Computed values

| Formula | Space group | Case | Theory | Result | expt. |
|---|---|---|---|---|---|
| ZrSe3 | P21/m | - | QSGW | minimum vertical gap Eg,dir in qsGW 1.42 eV | - |
| ScPdGe | P-62m | (20-21) slab | r2SCAN meta-GGA | E_surf 1.44 J/m2 | - |
| Sr2ZnGe2O7 | P-421m | - | G₀W₀@r2SCAN | theoretical electronic energy gap Eg in the G0W0 approximation 6.09 eV | band gap = 4.31 eV (powder, 295 K, diffuse reflectance) |
| BaGeTeO₆ | P312 | (0001) slab | r2SCAN+rVV10 | E_surf 1.07 J/m2 | - |